DFT results

| Crystal | Symmetry | Functional | Average volume per atom [Å³ per atom] | experiment |
|---|---|---|---|---|
| calcite-type CdCO3 | - | r²SCAN+rVV10 | 11.3 | volume = 11.39 Å³/atom (diffraction) |
| Au | Im-3m, cubic | r²SCAN | 17.6 | Au (Fm-3m): volume = 16.88 Å³/atom (293 K, diffraction) |
| AsI7 | P-421m, tetragonal | r²SCAN+rVV10 | 48.8 | - |
| Hf2BN | Cmcm, orthorhombic | rev-vdW-DF2 | 12.3 | - |
| Sc5Hf5Ge6 | Amm2, orthorhombic | r²SCAN | 19.2 | - |
| Mg2CdZn2S5 | I-4m2, tetragonal | r²SCAN | 21.8 | - |
| V3Cr3Si2 | R32 | r²SCAN | 11.9 | - |
| Cd5Te4Se | P3m1, trigonal | r²SCAN+rVV10 | 33.3 | - |
| DyAgSi | P-62m, hexagonal | r²SCAN | 19.8 | - |
| As4S10 | R3c, rhombohedral | r²SCAN | 32.2 | - |
| Mg3Ni2O6 | C2/m, monoclinic | r²SCAN | 9.5 | - |
| CsSmCdTe3 | Cmcm, orthorhombic | HSEsol | 37.5 | volume = 37.87 Å³/atom (293 K, diffraction) |
| Cu2TcBr6 | P21/c, monoclinic | r²SCAN | 25.6 | - |
| BaAu9Zn3 | C2/m, monoclinic | r²SCAN | 18.7 | - |
| Li4Mg | R-3m, rhombohedral | r²SCAN | 21.1 | - |
| NaBi2FeO6 | R3 | r²SCAN+U | 13.5 | - |